formula; space group; system; method; remark; result; measured
CsRbCd₂Sb₂; P4mm; -; PET-MAD-S 1.6 (machine-learned potential); -; "single-crystal elastic constant C44 8.69 GPa; Poisson's ratio (Voigt–Reuss–Hill average) 0.253; longitudinal sound speed in the polycrystalline material 2.539 km s⁻¹; shear sound speed (polycrystalline) 1.460 km s⁻¹; θ_D from elastic constants 146.6 K"; -
full-Heusler FeCo₂Ge; -; under uniaxial strain of +1.6% in the [111] direction; HISS; -; net magnetization 1.50 μ_B/atom; unstrained FeCo2Ge (full-Heusler, Fm-3m): saturation moment per atom 1.425 μB
SrN₂; I4/mmm; -; DFT (PBEsol); -; room-temperature resistivity 12.8 uOhm cm; -
Sr₂BiI; R3̄m; -; hybrid DFT (HSE06); doubtful: it includes the strain energy of another functional's geometry; formation energy -1.42 eV atom⁻¹; -
ScSeCl; Pmmn; -; r2SCAN+D3(BJ); -; formation energy -2.21 eV atom⁻¹; -
AuBiS₂; R3̄m; (0001) in-plane biaxial strain of +1.5%; DFT (r2SCAN); -; lattice strain Δd/d_0 of the (0001) planes -1.030 %; -
Mg2PdAg; P4/mmm; -; DFT (PBEsol); -; "electronic density of states near the Fermi level (within about 0.2 eV) 0.343 states/eV per atom; Voigt–Reuss–Hill shear modulus 31.01 GPa; isotropic Young's modulus in the Voigt–Reuss–Hill (VRH) scheme 83.01 GPa; single-crystal elastic constant C11 103.8 GPa; single-crystal elastic constant C12 78.69 GPa; single-crystal elastic constant C13 77.67 GPa"; -
Ca4Al3GaO10; C2/m; -; DFT (r2SCAN); -; "maximum zone-centre vibrational frequency of the computational cell 817.4 cm⁻¹; enthalpy of mixing ΔH_mix from the Fmmm end members Ca₂Al₂O₅ and Ca₂Ga₂O₅ 5.762 meV/atom"; -